formula  symmetry  case  functional  remark  V/N [Å³/atom]  measured
MgCaPH  R-3m  +2% biaxial strain in the (0001) plane  PET-MAD-S 1.6 (machine-learned potential)  -  19  -
Fe6BN2  P-31m  at 15 GPa  SOGGA  -  9  -
PbO  Amm2  -  DFT (LDA)  doubtful: it relaxed to a cell whose proportions differ from the given one's by over 8%  21  PbO (P4/nmm): volume = 19.64 Å³/atom (diffraction)
CdPt2Cr  P4/mmm  -  DFT (LDA)  -  15  -
Zr3Cd2O8  C2/m  +0.5% biaxial strain in the (010) plane  hybrid DFT (HSE06)  -  14  -
NiBaCl6  R-3m  -  BEEF-vdW  -  27  -
Mn3Fe2Co2  R3m  +1% biaxial strain in the (0001) plane  hybrid DFT (HSE06)  -  10  -
Lu3Si  Pm-3m  -  DFT (r2SCAN)  -  23  -
Ag6CaSb2  P4/mmm  -  r²SCAN-L  -  22  -
SbRuO3  Pm-3m  -  revTPSS  -  12  -
Zr3Mo2C2N3  R3m  at 5 GPa  DFT (r2SCAN)  -  11  -
fergusonite TaLuO4  C2/c  +1% biaxial strain in the (001) plane  PET-OMat-S (machine-learned potential)  -  12  unstrained TaLuO4 (P2/c): volume = 11.92 Å³/atom (diffraction)
GaAlLi2K4P4  I222  +1.5% biaxial strain in the (001) plane  DFT (PBEsol)  -  23  -
Cu2MgSiS4  Pmn2_1  -0.75% biaxial strain in the (100) plane  MACE-MPA-0+D3(BJ) (machine-learned potential)  -  18  unstrained Cu2MgSiS4 (Pmn21): volume = 18.83 Å³/atom (293 K, diffraction)
Pd3Te8  R-3  -  MACE-MPA-0 (machine-learned potential)  -  27  -
SrNbNO2  Ima2  at 5 GPa  MACE-MPA-0+D3(BJ) (machine-learned potential)  -  13  -
Pt2Pd8MgInGe2  I4/mmm  -  SevenNet-l3i5 (machine-learned potential)  -  16  -
CdZn2Hg3S3Se3  Cm  -  hybrid DFT (HSE06)  -  25  -
Co2RuV  P4/mmm  -  DFT (PBEsol)  -  11  -
Al4Fe5Cr  P4/mmm  -  DFT (r2SCAN)  doubtful: the cell isn't fully relaxed  12  -
NiAs-type VS  -  -  HSEsol  -  12  volume = 14.21 Å³/atom (diffraction)
YYbO4  Cm  -  DFT (PBEsol)  -  12  -
C8H4N2  P21/c  at 1.5 GPa  r²SCAN+D3(BJ)  -  10  C8H4N2 (P21/c) at ambient pressure: volume = 11.77 Å³/atom (293 K, diffraction)
Zn7S5SeTe  R3m  +1% uniaxial strain along [0001]  Stillinger-Weber (force field)  -  22  -